DFT results

Crystal & Symmetry & Case & Functional & Remark & Result & measured \\
\hline
1T-palladium diselenide & - & +1.2% uniaxial strain along [0001] & LDA & - & V/N 18.8 A^3/atom & unstrained PdSe2 (Pbca): volume = 21.20 Å³/atom (diffraction) \\
monoclinic Hf$_7$Ga$_2$O$_6$ & C2/m & - & r²SCAN & doubtful: two programs disagree under PBEsol & formation energy per atom -2.36 eV atom⁻¹ & - \\